Within MACE-MPA-0 (machine-learned potential), CrSi2 (I4/mmm) is found to have a shear modulus (Hill average) of 144.7 GPa, a Young's modulus (Hill average) of 352.3 GPa, an energy relative to the P6222 structure of -5.35 meV/atom, a Poisson's ratio (Hill average) of 0.218, a longitudinal speed of sound in a polycrystal of 8.907 km/s and a transverse speed of sound in a polycrystal of 5.350 km/s. Experiment gives CrSi2 (P6222) a shear modulus of 153.3 GPa (single crystal), a Young's modulus of 354.6 GPa and a Poisson's ratio of 0.16 (single crystal).